DFT results

Within r²SCAN, Ni₆In₂C (Fm-3m) is found to have a ΔEf of -0.11 eV atom⁻¹.

Within r²SCAN, Zr3TaBN3 (Cmcm) is found to have a ΔEf of -1.66 eV atom⁻¹.

ScInSe₂ (R3m) was studied in r2SCAN+rVV10, where its ΔEf equals -1.35 eV atom⁻¹.

Within r²SCAN, Sr₂Gd₅As₅O₂ (I4/mmm) is found to have a ΔEf of -1.99 eV atom⁻¹.

Tl₂WO₆ (Pbcn) was studied in r²SCAN, where its ΔEf equals -1.45 eV atom⁻¹.

AgAuPbSn₄Bi (I-4) was studied in GGA-PBEsol, where its ΔEf equals 0.08 eV atom⁻¹.

K2Zn2PdO4 (P42/m) was studied in r²SCAN, where its ΔEf equals -1.30 eV atom⁻¹.

GdZr₆MoO₁₆ (I422) was studied in r²SCAN, where its ΔEf equals -3.47 eV atom⁻¹.

Within r²SCAN, Nd₆ScMg₂₂ (R3m) is found to have a ΔEf of -0.08 eV atom⁻¹.

AgB₃O₅ (Pna2₁) was studied in r²SCAN, where its ΔEf equals -2.19 eV atom⁻¹.

GaO(OH) (R3m) was studied in r2SCAN+rVV10, where its ΔEf equals -1.75 eV atom⁻¹. Experimentally, GaO(OH) (Pnma) has a formation enthalpy of -705.1 kJ/mol (powder, from solubility measurements and heat-capacity entropy).

Within r²SCAN, NiCuSi (P63/mmc) is found to have a ΔEf of -0.27 eV atom⁻¹.

Na₂Cu₂MgZnTe₄ (Pm) was studied in r²SCAN, where its ΔEf equals -0.66 eV atom⁻¹.

La2Co (Pnma) was studied in r²SCAN, where its ΔEf equals -0.03 eV atom⁻¹.

Within r²SCAN, CaCo₂Pt₂ (I4/mmm) is found to have a ΔEf of -0.26 eV atom⁻¹.

NaMg₂AlO₄ (Pmn2₁) was studied in HSE06, where its ΔEf equals -2.68 eV atom⁻¹.